First-principles data

Q: What does HSE06 give for LiGaSeS [I212121]?
A: The heat of formation is -1.10 eV per atom.

Q: What does GFN1-xTB (tight binding) give for clausthalite (PbSe)?
A: The volume per atom is 26.0 A^3/atom.
Measurements on it find a volume of 28.71 Å³/atom (diffraction).